Calculated properties

| compound | space group | system | functional | remark | result | measured |
|---|---|---|---|---|---|---|
| ordered GaP0.6As0.4 | R3m | +1% uniaxial strain along [0001], other dimensions held | CHGNet 0.3.0 (machine-learned potential) | - | energy relative to the unstrained cell 0.570 meV/atom; uniaxial stress, positive in tension 0.807 GPa | - |
| Fe2IrNi | P2/m | - | LDA | not the ground state | volume 11.3 Å³ per atom | - |
| CsAg2In2As3 | P-4m2 | +1.5% biaxial strain in the (001) plane, other dimensions held | SevenNet-0 (machine-learned potential) | - | energy relative to the unstrained cell 1.863 meV/atom; mean in-plane stress, positive in tension 0.683 GPa | - |
| rutile MgF2 | P42/mnm | +1.6% biaxial strain in the (001) plane | PBE | without LO-TO splitting | highest zone-center phonon 474 cm⁻¹ | unstrained MgF2 (P42/mnm): highest zone-centre phonon 515 cm⁻¹ (polarized Raman scattering at room temperature) |